DFT results

InZrN2 in R-3m
functional: r2SCAN meta-GGA
density: 7.710 g/cm³
mean distance to the nearest neighbour: 2.319 Å

Y2LuHf3Ir6 in Immm
functional: DFT (PBEsol)
density of states within about 0.4 eV of the Fermi level: 0.623 states/eV per atom

IrIn2 in Fddd, uniaxially strained by -2.25% along [100]
functional: HSE06 hybrid DFT
calculated band gap: 0.00 eV

UV2 in Fd-3m, uniaxially strained by +3% along [001]
functional: N12
volume: 16.0 Å³/atom

Sb in Im-3m, at 2 GPa
functional: r2SCAN meta-GGA
volume: 26.1 Å³/atom
experimental value: Sb (R-3m) at ambient pressure: volume = 30.21 Å³/atom (299 K, diffraction)

V7Ge in Pm-3
functional: r2SCAN meta-GGA
bulk modulus: 194 GPa

InZrCu4 in F-43m
functional: mBEEF
volume: 14.4 Å³/atom

Te3Se4 in C2/m, P = 6 GPa
functional: r²SCAN+D3(BJ)
density: 7.090 g/cm³
mean distance to the nearest neighbour: 2.752 Å
shortest distance from Se to its first shell of neighbours: 2.710 Å
longest distance from Se to its first shell of neighbours: 3.016 Å
change in volume: -21.96 %

Fe13Ge3 in Pm-3m, +1.5% biaxial strain in (001), no Poisson relaxation
functional: r2SCAN meta-GGA
net magnetic moment: 2.13 μB/atom

LaMnRuP2 in I-4m2
functional: r2SCAN meta-GGA
volume: 16.9 Å³/atom

Ti4Ru2Fe4Ir2Zn3Ga in Fmm2, P = 6 GPa
functional: SevenNet-0 (machine-learned potential)
volume: 13.1 Å³/atom

Cu4Hf2Se5S in Pm
functional: DFT-LDA
remark: doubtful: it includes the strain energy of another functional's geometry
formation energy: -0.75 eV/atom

molybdenum disilicide in Pnma
functional: PET-OMat-S (machine-learned potential)
formation energy: -0.44 eV/atom
experimental value: MoSi2 (tetragonal, I4/mmm): formation enthalpy = -131.9 kJ/mol

Ag2SiS3 in Cmc21
functional: r2SCAN meta-GGA
hole mass (harmonic mean over directions): 1.091 m_e

CsFeF6 in R-3
functional: PET-OMat-S (machine-learned potential)
lowest optical phonon at the zone centre (negative if imaginary): 48.67 cm⁻¹

BiNi2GaO6 in R3
functional: vdW-DF-cx+U
remark: doubtful: the run may have ended in a false, metastable or unconverged electronic or spin state
largest spin moment on one atom: 1.771 μB